DFT results

| crystal | symmetry | system | theory | remark | result | lab value |
|---|---|---|---|---|---|---|
| La3NiAl3Ge2 | P-62m | - | MACE-MPA-0 (machine-learned potential) | without LO-TO splitting | highest phonon wavenumber at q = 0 (without LO–TO splitting) 240 1/cm | - |
| W$_{3}$Mo$_{3}$Pt$_{2}$ | P$\bar{4}$m2 | (001) biaxial strain, ε = -2.4% | PET-OMat-S (machine-learned potential) | - | strain energy per atom 14.07 meV per atom; mean in-plane stress (negative in compression) -6.675 GPa | - |
| thortveitite-type scandium disilicate | - | at 10 GPa | r2SCANh | - | computed E$_{gap}$ 6.24 eV | - |
| In$_{5}$AlP$_{4}$Sb$_{2}$ | Cm | -1% [010] uniaxial strain | optPBE-vdW | - | computed E$_{gap}$ 0.00 eV | - |
| Ca$_{2}$Zr$_{2}$S$_{3}$O$_{3}$ | Fmm2 | - | PBEsol | - | volume 17.7 A^3/atom | - |
| CaZnSeTe | R3m | - | GW (G0W0 from r2SCAN) | - | computed E$_{gap}$ 1.42 eV | - |
| Sn$_{2}$BiNbO$_{6}$ | R3 | +4.5% [11$\bar{2}$0] uniaxial strain | r2SCAN+rVV10 | - | volume 17.6 A^3/atom | - |
| SbGaO$_{3}$ | Pm$\bar{3}$m | - | LDA | - | volume 11.2 A^3/atom | - |
| Sc$_{2}$Ni$_{9}$Ga | P4/mmm | (001) biaxial strain, ε = -2.4% | HSE06 | doubtful: the cells may be in different spin or electronic states, so their differences needn't come from the stated change | volume 11.9 A^3/atom | - |
| BaAuAg | C2/m | -0.75% [100] uniaxial strain | PBEsol | - | volume 27.4 A^3/atom | - |
| YAlCO | R$\bar{3}$m | -1.6% [11$\bar{2}$0] uniaxial strain | r²SCAN | - | direction-averaged hole mass m$_{h}$ (harmonic mean) 0.428 mₑ; strain energy per atom 3.139 meV per atom; σ (uniaxial, tension positive) -4.544 GPa | - |
| SrAu$_{2}$In$_{2}$ | P4/nmm | - | MACE-MPA-0 (machine-learned potential) | - | volume 26.1 A^3/atom | SrAu2In2 (Pnma): volume = 24.10 Å³/atom (273 K, diffraction) |